AlGa3Ti2O10 [Cm]; DFT-r2SCAN; volume: 11 Å³ per atom
orthorhombic RuB2; DFT-r2SCAN; volume: 9 Å³ per atom; vs expt.: volume = 8.97 Å³/atom (diffraction)
Cd2Ag3CuGe2Se4Te4 [#1]; DFT-HSE06; volume: 28 Å³ per atom
Fe3MgC [#221]; mBEEF (remark: doubtful); volume: 12 Å³ per atom
Al2Au8Mg [#12]; DFT-PBEsol; volume: 17 Å³ per atom
Sn2Ag2Si3GeTe8 [#12]; SevenNet-l3i5 (machine-learned potential); volume: 27 Å³ per atom
CuNi3Al6 [Amm2]; DFT-PBEsol; volume: 13 Å³ per atom
CuTiHf [#107]; PET-OMat-S (machine-learned potential); volume: 17 Å³ per atom